1. monoclinic C10H4Br2N4S4 in #14, under 4 GPa: r2SCAN+D3(BJ) (remark: without LO-TO splitting) highest-frequency Γ mode without LO–TO splitting 3277 1/cm
2. Zr5Ni2Rh in P-4m2: SevenNet-0 (machine-learned potential) E_f -0.22 eV atom⁻¹
3. rhombohedral N1 O1 Zr3 in #148, +1.12% shear deformation between [1-100] and [0001]: r2SCAN meta-GGA density of states within about 0.2 eV of the Fermi energy 0.459 states/eV per atom, strain-induced change in total energy 0.621 meV per atom, τ 1.224 GPa
4. RbVSiO4 in Pna21: r2SCAN meta-GGA net magnetization 0.29 μB/atom
5. Heusler Co2FeSi: PBEsol+SOC largest atomic spin magnetic moment 2.668 μB, highest atom-resolved orbital moment m_L in absolute value 0.068 μB [experimental value: ordered moment = 2.6 μB (L2_1 full Heusler, for Fe, 300 K, XMCD at L2)]
6. tetragonal Ge2 Ir2 U1 in #139, ε_biax = +3% in the (001) plane: DFT (PBEsol) (remark: not the ground state; without LO-TO splitting) highest-frequency Γ mode without LO–TO splitting 307 1/cm
7. Mg2HfPb in P4/mmm, +2.25% shear strain between [100] and [001]: PET-OMAD-S (machine-learned potential) strain-induced change in total energy 1.426 meV per atom, τ 0.950 GPa
8. trigonal Al1 In5 P5 Sb1 in #156, -1% [1-100] uniaxial strain: DFT (PBEsol) strain-induced change in total energy 0.498 meV per atom, longitudinal stress in uniaxial tension (+) or compression (−) -0.716 GPa
9. bronze-phase TiO2, +2.25% shear deformation between [001] and [010]: GFN1-xTB (tight binding) computed energy gap 2.08 eV [experimental value: unstrained TiO2 (bronze, TiO2(B), C2/m): band gap = 3.15 eV]
10. rhombohedral Al2 W3 in #166: PET-OMAD-S (machine-learned potential) V/N 15.2 Å3/atom
11. NaLi2AgI4 in Aem2: PET-MAD-S 1.6+D3(BJ) (machine-learned potential) polycrystalline shear wave velocity 0.843 km/s, Θ_D (elastic) 87.47 K
12. Ti3AlN in Pm-3m, +3% biaxial strain in the (111) plane: r2SCAN meta-GGA computed energy gap 0.00 eV